Computed values

crystal; space group; system; functional; remark; result; experiment
rhombohedral ordered AgSn₀.₅Ge₀.₅Br₃; R3, no. 146; -4.5% [0001] uniaxial strain, lateral dimensions fixed; r²SCAN; without LO-TO splitting; top zone-centre optical mode 194 cm^-1; -
tetragonal Cd₂AsI; I4̄2d, no. 122; pressure: 2 GPa; CAM-B3LYP; -; calculated energy gap 3.90 eV; -
pyrite-type PbO₂; -; -; BEEF-vdW; -; average volume per atom 13.7 Å³/atom; PbO2 (P42/mnm): volume 13.88 Å³/atom (diffraction)
orthorhombic NbPdPt; Imm2, no. 44; lattice parameters set to NbCoPd values; PBEsol; doubtful: differences from other cells or methods may come from unequal k-meshes, smearings or other settings; lowest Γ-point phonon frequency excluding acoustic modes (imaginary reported as negative) 177.7 cm^-1; -
delafossite ScCuO2; R-3m; -; HISS; -; lowest Γ-point phonon frequency excluding acoustic modes (imaginary reported as negative) 143.2 cm^-1; -
SrCa2F6; P-31m; +1.6% biaxial strain in the (0001) plane, other dimensions held; PBEsol; -; lowest Γ-point phonon frequency excluding acoustic modes (imaginary reported as negative) 85.31 cm^-1; -
rhombohedral Ra₄BiP₃H₄; R3m, no. 160; -; r2SCAN+rVV10; -; m_e* 0.49 mₑ; -
cubic ZrAuIn; F4̄3m, no. 216; -; r²SCAN; -; bulk modulus B_0 119 GPa; -